Within DFT (PBE), L12 Pt3Ga is found to have an a of 3.939 Å, a crystal density of 17.80 g/cc, a mean nearest-neighbour distance of 2.785 Å, a shortest Ga–neighbor distance in the first coordination shell of 2.785 Å and a longest Ga bond length in the first coordination shell of 2.785 Å. Measurements on it find a = 3.892 Å (γ', AuCu3 type).

Within DFT (PBEsol), MnP-type PdSi (Pnma, orthorhombic) ((010)-plane biaxial strain: +2.4%) is found to have an a of 5.685 Å, a b lattice parameter of 3.321 Å, a c of 6.230 Å, a crystal density of 7.596 g/cc, a mean nearest-neighbour distance of 2.455 Å and a shortest Pd–neighbor distance in the first coordination shell of 2.455 Å. Experimentally, PdSi (Pnma) has a = 5.617, b = 3.391, c = 6.153 Å (diffraction, on the paper's own axes). Experimentally, unstrained PdSi (MnP type, Pnma) has a density of 7.693 g/cm³ (X-ray density).

Within DFT (PBEsol), Sc3InGa2N6 (Cm, monoclinic) ((001)-plane biaxial strain: +1.5%) is found to have an a of 16.36 Å, a b lattice parameter of 3.197 Å, a c of 5.377 Å, a crystal density of 5.973 g/cc, a mean nearest-neighbour distance of 2.134 Å and a shortest Ga–neighbor distance in the first coordination shell of 2.068 Å.

hexagonal Ag2O (P-3m1, trigonal) ([11-20] axis strained uniaxially by -1%) was studied in DFT (PBE), where its a equals 3.199 Å, its c equals 5.008 Å, its crystal density equals 8.730 g/cc, its mean nearest-neighbour distance equals 2.339 Å, its shortest Ag–neighbor distance in the first coordination shell equals 2.339 Å and its longest Ag bond length in the first coordination shell equals 2.344 Å. In experiments on Ag2O (CdI2 type, P-3m1), a = 3.072, c = 4.941 Å (phase obtained at high temperature and pressure). In experiments on unstrained Ag2O (Pn-3m), the density is 7.14 g/cm³ (298 K).